DFT results

We ran SevenNet-l3i5 (machine-learned potential) on La2 O6 Sc1 Y1 (space group P3m1, trigonal) and found that its average volume per atom is 14.7 A^3/atom.
We ran LDA on B1 In1 N1 P1 (space group P3m1, trigonal) (remark: doubtful: it includes the strain energy of another functional's geometry) and found that its formation energy from the elements is 0.14 eV per atom.
When Ru2CoPdSi8 (space group R3m) is calculated with PBEsol, the average volume per atom is 14.4 A^3/atom.
We ran r²SCAN on F3 Li1 Mn1 (space group R-3, rhombohedral) (remark: not the ground state) and found that its largest local magnetic moment (spin contribution) is 4.231 Bohr magnetons.
We ran rev-vdW-DF2 on N3 Sc2 Y1 (space group I4/mmm, tetragonal) ((001) plane strained biaxially by +2.4%) and found that its average volume per atom is 13.0 A^3/atom.
When a sheet of WSSe (+1.5% biaxial strain in its plane) is calculated with PBE0@PBE, the theoretical energy band gap is 2.77 eV.
We ran HSE06 on ordered Zr0.5Ti0.5Cl3 (space group P-31m, trigonal) and found that its largest local magnetic moment (spin contribution) is 0.012 Bohr magnetons.
When Cu1 In1 Na2 P2 (space group P-4m2, tetragonal) is calculated with PET-OMAD-S (machine-learned potential), the bulk modulus B is 44 GPa.
When HfPtS4 (space group P2/m) (-0.8% uniaxial strain along [001]) is calculated with HSE06@PBE, the theoretical direct band gap is 1.749 eV.
We ran PBEsol on Co3 Fe4 Mn1 (space group Pm, monoclinic) (-1.5% uniaxial deformation along [001]) and found that its maximum first-shell Mn–neighbour separation r_max is 2.448 Å and its mean lateral strain ε_lat is 0.336 %.
We ran rVV10 on Ge1 In3 Sb1 Se7 (space group P3m1, trigonal) ((0001) plane strained biaxially by -0.75%) and found that its average volume per atom is 26.3 A^3/atom.
We ran HSEsol on a freestanding sheet of Br1 Ge2 P1 (biaxial strain ε∥ = +1%) and found that its electron affinity χ is 4.19 eV.
When Co7 Ge6 Zr4 (space group Im-3m, cubic) (-0.5% uniaxial deformation along [001]) is calculated with r²SCAN, the average volume per atom is 14.1 A^3/atom.
When ordered Mg0.5Zn2.5Sb2 (space group P-42m, tetragonal) (4.5 GPa) is calculated with PBE, the unit-cell parameter a is 6.166 Å, the lattice parameter c is 6.384 Å, the ρ_calc is 5.735 g/cm^3, the mean nearest-neighbour distance is 2.681 Å, the shortest Zn–neighbor distance in the first coordination shell is 2.649 Å and the maximum first-shell Zn–neighbour separation r_max is 2.713 Å.
When Ge1 O4 Zr1 (space group P-4m2, tetragonal) is calculated with LDA, the formation energy from the elements is -2.71 eV per atom.
We ran PBE on a freestanding sheet of Te2 W1 and found that its ionisation energy is 4.69 eV.
When As2 Ni2 Sr1 (space group I4/mmm, tetragonal) is calculated with PBE, the formation energy from the elements is -0.67 eV per atom.
We ran BLYP on AlB2-type VB2 (space group P6/mmm) and found that its D(E) averaged from about 0.2 eV below to about 0.2 eV above EF is 0.456 states/eV per atom and its average Fermi velocity is 4.436 10⁵ m/s.
We ran optB88-vdW on C2 W1 Zr1 (space group P-6m2, hexagonal) and found that its theoretical energy band gap is 0.00 eV.
We ran PBE on NiAg (space group R-3m) (+1.5% uniaxial strain along [0001], other dimensions held) (remark: doubtful) and found that its D(E) averaged from about 0.2 eV below to about 0.2 eV above EF is 1.010 states/eV per atom.
When CaPb3 (space group Pm-3m) is calculated with PBEsol, the unit-cell parameter a is 4.858 Å, the ρ_calc is 9.585 g/cm^3 and the mean nearest-neighbour distance is 3.435 Å. In the lab, it shows a = 4.901 Å (Cu3Au type, at 75.2 at.% Pb).
We ran PBEsol on Ga1 In2 P2 Sb1 (space group P3m1, trigonal) and found that its unit-cell parameter a is 4.191 Å, its lattice parameter c is 10.40 Å, its ρ_calc is 5.072 g/cm^3 and its mean nearest-neighbour distance is 2.506 Å.
We ran PBEsol on 2H delafossite AgAlO2 ((0001) plane strained biaxially by +0.5%) and found that its lowest q = 0 optical phonon frequency ν_opt (minus sign if imaginary) is 48.52 cm⁻¹, its relative permittivity εr (electronic contribution, averaged over directions) is 5.917, its mean long-wavelength refractive index is 2.433 and its double refraction (ne − no) is -0.171.
When Cs2 S1 (space group P63/mmc, hexagonal) is calculated with PBEsol+D3(BJ), the average volume per atom is 33.7 A^3/atom. Measurements on Cs2 S1 (Pnma) find a volume of 39.93 Å³/atom (diffraction).